IrOCl (space group P3m1) by r2SCAN+D3(BJ) → volume 14 Å³ per atom
ZrSc7Bi4 (space group I-42m) by DFT (r2SCAN) → density of states within about 0.4 eV of the Fermi level 0.823 states/eV per atom
Sc6Ir3RuTl2 (space group I4mm) by PET-OMat-S (machine-learned potential) → shear modulus (Hill average) 50.30 GPa, Young's modulus (Hill average) 128.0 GPa, highest zone-centre vibration of the computed cell 314.2 cm⁻¹, energy of mixing from Sc3Ru2Tl and Sc3Ir2Tl in the P4/mmm structure -7.813 meV/atom, Poisson's ratio (Hill average) 0.273, longitudinal speed of sound in a polycrystal 4.048 km/s
BeMg3TeS3 (space group R3m) by r2SCAN+D4 → energy of formation -1.3 eV per atom
MgTiCu4 (space group Cmmm) by DFT (PBEsol) → density of states within about 0.2 eV of the Fermi level 0.442 states/eV per atom, shear modulus (Hill average) 43.93 GPa, Young's modulus (Hill average) 118.3 GPa, Poisson's ratio (Hill average) 0.347, longitudinal speed of sound in a polycrystal 5.214 km/s, transverse speed of sound in a polycrystal 2.525 km/s
Sr2CaGeO (space group P4/mmm) by r2SCANh (remark: doubtful: the cell and its end members may not have kept one structure) → energy of mixing from Ca3GeO and Sr3GeO in the Pm-3m structure 24.49 meV/atom
MgZnO2 (space group P-4m2), -1.5% biaxial strain in the (001) plane by DFT (r2SCAN) → theoretical smallest direct gap 2.216 eV [experimental value: MgZnO2 (alloy, P63mc): band gap = 4.5 eV (film)]
Ti6IrBi (space group Pm-3), +1.5% biaxial strain in the (001) plane by DFT (PBEsol) → theoretical band gap 0.0 eV
CoPt3O6 (space group Cmmm), under 2 GPa pressure by AM05+U+SOC (remark: not the ground state) → theoretical band gap 0.3 eV
K2BrCl (space group P-6m2) by PET-OMAD-S+D3(BJ) (machine-learned potential) → volume 39 Å³ per atom
wurtzite ZnSe (space group P63mc) by DFT-LDA → volume 22 Å³ per atom [experimental value: volume = 22.39 Å³/atom (diffraction)]
CaO3 (space group Aea2), (001)-plane biaxial strain: +1% by AK13 → mean electronic relative permittivity 2.728, long-wavelength refractive index (mean over directions) 1.652
Nb3W2Mo (space group P2/m), +2.25% [001] uniaxial strain by DFT (r2SCAN) → volume 17 Å³ per atom
CaNi2InZn2 (space group P-3m1), with the lattice vectors of CaNi2AgZn2 by DFT (r2SCAN) → mean distance to the nearest neighbour 2.579 Å, mean distance from the In site to its 12 nearest neighbours 2.742 Å
NbS2H (space group R3m) by vdW-DF → theoretical band gap 1.8 eV
LaHCl2 (space group R3m) by PET-MAD-S 1.6+D3(BJ) (machine-learned potential) (remark: without LO-TO splitting) → top optical phonon 1078 cm⁻¹
CaScAu2Ga2 (space group P-3m1), under 2 GPa pressure by DFT (PBEsol) → volume 19 Å³ per atom
Be2CdSSe2 (space group Cmc2_1), with the lattice vectors of Be2ZnSSe2 by DFT (r2SCAN) → lowest optical phonon at the zone centre (negative if imaginary) 60.96 cm⁻¹
Ta3Co3Rh2 (space group Amm2) by DFT (r2SCAN) → density of states within about 0.4 eV of the Fermi level 0.808 states/eV per atom, highest zone-centre vibration of the computed cell 234.1 cm⁻¹, energy of mixing from Ta3Rh5 and Ta3Co5 in the Cmmm structure 28.68 meV/atom
ScGaBi2S6 (space group Pm) by DFT (PBEsol) → longitudinal speed of sound in a polycrystal 3.417 km/s, transverse speed of sound in a polycrystal 1.803 km/s, elastic Debye temperature 208.0 K
Zr2CrPt (space group Cmmm) by PET-OMat-S (machine-learned potential) → volume 18 Å³ per atom
TiB3N4 (space group Pm) by GFN1-xTB (tight binding) → bulk modulus 238 GPa
RbBaSrO6Br (space group R3m) by rMS-RPBEl → mean electron mass 0.81 electron masses
Zr4ZnGa (space group I422) by DFT (r2SCAN) → volume 20 Å³ per atom